PtCu2 (P21/m), (001) surface, 12.8 Å film / WC (remark: doubtful: it includes the strain energy of another functional's geometry) / surface energy σ: 1.5 J m⁻²
Cd3HgTe2S2 (Cm) / PBEsol+D3(BJ) (remark: doubtful: it includes the strain energy of another functional's geometry) / mixing energy relative to Cd₃HgTe₄ and Cd₃HgS₄ in the Cm structure: 43.10 meV/atom
beta-tin telluride / PBEsol / mean atomic volume: 31 Å3/atom [experimental value: volume 31.55 Å³/atom (diffraction)]
InSb₃Te₆ (Pm), nanosheet, 2 layers / PBE+D3(BJ) (remark: doubtful) / ionization potential (IP): 4.7 eV
W2C (P-31m) / r2SCAN+rVV10 / DOS within ~0.4 eV of EF: 0.521 states/eV per atom
In₂TeSe (R3m), nanosheet, 3 layers / MACE-MPA-0+D3(BJ) (machine-learned potential) / energy of cleavage: 0.3 J m⁻²
Sn₄PbTe₅ (I4/mmm), (110)-oriented surface, 9.7 Å film / PBEsol (remark: doubtful: it includes the strain energy of another functional's geometry) / surface energy σ: 0.2 J m⁻²
HfSnS4 (Imma) / PET-OMat-S (machine-learned potential) / mean atomic volume: 24 Å3/atom
dicalcium germanide (Pnma), (010)-oriented surface, 7.2 Å film / LDA / conduction band minimum below the vacuum level: 2.7 eV
AlYN₂ (P4/mmm) / PBE / lattice parameter a: 3.267 Å / unit-cell parameter c: 4.589 Å / theoretical density: 4.878 g/cm3 / average nearest-neighbor distance: 2.295 Å / Al–neighbour distance averaged over the 6 closest atoms: 2.305 Å
NiPtRu₂ (C2/m), (010)-oriented surface, 5.4 Å film / r2SCAN+rVV10 / DOS within ~0.2 eV of EF: 1.739 states/eV per atom
titanium disulfide (P6₃/mmc), nanosheet, 4 layers / r²SCAN / ionization potential (IP): 6.5 eV
6H-SiC (P63mc), P substituting for Si (site 3 of 3), 16.7% P / r²SCAN / calculated E_gap (HOMO-LUMO): 0.000 eV
Sc3GaN4 (P4/mmm) / HSE03 / calculated widest band gap in the vicinity of the Fermi level: 1.085 eV / calculated E_gap (HOMO-LUMO): 1.085 eV
PtSeTe (P3m1), As substituting for Se, 1 in 9 / PET-OMat-S (machine-learned potential) (remark: doubtful: it includes the strain energy of another functional's geometry) / substitution energy E_sub: 0.3 eV
SnNbS₄ (P3m1), neutral niobium-site vacancy, 24-atom cell / PBE+D3(BJ) / DOS within ~0.4 eV of EF: 0.199 states/eV per atom
L12 Pt3Zn (Pm-3m), (111) surface, 6.7 Å film / PET-OMat-S (machine-learned potential) / surface energy σ: 1.4 J m⁻²
NiMo, (110) slab, about 11 Å thick ({100} on the underlying cubic axes), with Ag for the outermost Ni / PBEsol / WF: 4.8 eV
PdRbCsBr₃Cl₃ (C2) / PET-OMAD-S+D3(BJ) (machine-learned potential) / bulk modulus: 19 GPa
Al₅P₃As₂ (Imm2), (100)-oriented surface, 5.9 Å film / HSE06@PBE / calculated direct band gap: 1.192 eV
KZnBi (P4/nmm), neutral Zn-on-Bi antisite, 24-atom cell / r²SCAN / average displacement of first-nearest-neighbor atoms away from the defect site: -0.072 Å / largest displacement of a host atom: 0.096 Å
GaLuO₃ (C2/m), (001)-oriented surface, 11.9 Å film / PBEsol / conduction band minimum below the vacuum level: 4.8 eV
Ga₃Se₂S (Cm) / PBE+D3(BJ) / lattice parameter a: 15.88 Å / length of lattice vector b: 3.724 Å / unit-cell parameter c: 11.66 Å / theoretical density: 4.679 g/cm3 / average nearest-neighbor distance: 2.426 Å / lattice parameter β (conventional cell): 124.7 deg
tungsten disulfide (P6₃/mmc) / HSE06@PBE / calculated widest band gap in the vicinity of the Fermi level: 1.385 eV / calculated E_gap (HOMO-LUMO): 1.385 eV [experimental value: band gap 1.35 eV (indirect)]